Simulation summary

According to r2SCAN, MgIn$_{2}$ [Cmcm] has a 400–700 nm absorption cross section per volume of a sphere in water in the small-particle limit of 3.5 μm²/μm³ and a 700–1350 nm absorption cross section per volume of a sphere in water in the small-particle limit of 0.86 μm²/μm³.
At the HSE06 level, C$_{11}$H$_{19}$NO$_{4}$ [P1] shows a calculated electronic band gap of 6.19 eV.
At the r2SCAN level, TiCoRhIr [Pmmm] shows an elastic tensor component C$_{44}$ of 178 GPa, an elastic tensor component C$_{55}$ of 152 GPa and an elastic tensor component C$_{66}$ of 148 GPa.
At the r2SCAN level, ScNi2In2 [P-3m1] shows a calculated electronic band gap of 0.00 eV.
According to r2SCAN, Cs$_{2}$U$_{3}$O$_{8}$(TeO$_{3}$)$_{2}$ [P$\bar{1}$] has a cell volume per atom of 19.7 Å3/atom. In the lab, it shows a volume of 19.02 Å³/atom (diffraction).
At the r2SCAN+rVV10 level, Ba$_{3}$Sb$_{2}$ [I$\bar{4}$2d] shows a cell volume per atom of 43.4 Å3/atom.
At the r2SCAN level, Fe2Pt3Zn [P4/mmm] shows a relative change in magnetic moment per unit volumetric strain, (dM/M)/(dV/V) of 0.42 and a bulk modulus of 209 GPa.
According to r2SCAN, BaAuSi [P2$_{1}$3] has an unscreened Drude plasma energy of 1.66 eV, an energy of the lowest-lying plasmon of 9.24 eV, a fraction of incident sunlight absorbed by an opaque specimen of 54 %, a daylight transmittance of a 10 nm film of 33 % and an interband ε$_{2}$ averaged over 800–2500 nm of 24.
According to r2SCAN, MnIr6Al5 [Cmmm] has an elastic tensor component C$_{44}$ of 146 GPa, an elastic tensor component C$_{55}$ of 146 GPa and an elastic tensor component C$_{66}$ of 115 GPa.
According to r2SCAN, La$_{2}$ZnGa [Fm$\bar{3}$m] has a Fermi-level density of states of 0.97 per eV per atom.
At the r2SCAN level, TiTaFe$_{2}$Ir$_{2}$Al$_{2}$ [P$\bar{4}$m2] shows a Fermi-level density of states of 0.25 per eV per atom.
According to r2SCAN+rVV10, C$_{11}$H$_{14}$N$_{2}$O [C2/c] has an average electron effective mass of 3.20 m_0.
According to r2SCAN shifted to the HSE06 gap, KCaCoH$_{6}$ [F$\bar{4}$3m] has a long-wavelength limit of the optical refractive index n$_{∞}$ of 1.81, a high-frequency dielectric constant of 3.27, a refractive index at a wavelength of 589 nm of 1.84, a reciprocal dispersive power of 34, an absorption threshold for vertical transitions at α = 1 μm⁻¹ of 4.65 eV and a calculated absorption onset relative to the band gap of 0.28 eV.
At the r2SCAN+rVV10 shifted to the HSE06 gap level, BiSeBr [Pnma] shows a calculated absorption onset relative to the band gap of 0.20 eV, an absorption threshold for vertical transitions at α = 10 μm⁻¹ of 3.01 eV, an absorption coefficient at 589 nm from direct transitions of 0.00 per μm and a maximum theoretical PV efficiency for a 0.5-micrometer-thick absorber (direct absorption only) of 12.7 %.
According to r2SCAN+rVV10, C13H6CrO5 [P-1] has an average electron effective mass of 5.60 m_0.
According to r2SCAN, Y$_{2}$Rh$_{5}$ZnGe$_{2}$ [P4/mbm] has an unscreened Drude plasma energy of 2.83 eV, a lowest bare plasma energy over all polarisations of 1.69 eV, an energy of the lowest-lying plasmon of 12.62 eV, a localized surface plasmon resonance quality factor −ε$_{1}$/ε$_{2}$ at 633 nm of 0.12, a fraction of incident sunlight absorbed by an opaque specimen of 43 % and a daylight transmittance of a 10 nm film of 27 %.
According to r2SCAN, CoNi$_{2}$Pd [P4/mmm] has a Drude plasma frequency of 6.63 eV, a √⟨v_F²⟩ of 4.72 ×10⁵ m/s, a λ × ρ$_{0}$ of 6.49 ×10⁻¹⁶ Ω m², an ω$_{p}$,min of 6.07 eV, a maximum plasma frequency of 6.89 eV and a ρλ product along the best axis of 5.64 ×10⁻¹⁶ Ω m².
According to r2SCAN, La2PtGa8 [P4/mmm] has a compression modulus of 76 GPa.
At the r2SCAN level, Mg3Rh3As [R-3m] shows a Mg–Rh nearest-neighbor distance of 2.61 Å and a Rh–As nearest-neighbor distance of 2.61 Å.
According to r2SCAN, AcZn$_{3}$N$_{3}$ [P6$_{3}$/m] has a Zn–N nearest-neighbor distance of 1.96 Å and an Ac–N nearest-neighbor distance of 2.68 Å.
According to r2SCAN, NbV$_{2}$B [Cmcm] has a reflectance at 450 nm of 52 %, a reflectance at 550 nm of 54 %, a reflectance at 633 nm of 55 % and a reflectance at 650 nm of 55 %.
At the r2SCAN level, AlHf4N3 [P63/mmc] shows an occupation n_3p per Al atom of 2.2, a DOS-weighted average of E − E$_{F}$ over occupied Al 3p states of -2.98 eV, an occupation n_5d per Hf atom of 2.6, a DOS-weighted average of E − E$_{F}$ over occupied Hf 5d states of -3.94 eV, an occupation n_2p per N atom of 4.1 and a DOS-weighted average of E − E$_{F}$ over occupied N 2p states of -6.10 eV.
At the r2SCAN+rVV10 level, IrPdSb$_{6}$ [C2/m] shows an occupation n_5p per Sb atom of 3.2 and a DOS-weighted average of E − E$_{F}$ over occupied Sb 5p states of -3.83 eV.
At the r2SCAN+rVV10 level, In$_{2}$AlSe$_{4}$ [I$\bar{4}$2m] shows an imaginary part of the interband dielectric function at 3 eV of 3.4 and an imaginary part of the interband dielectric function at 5 eV of 8.3.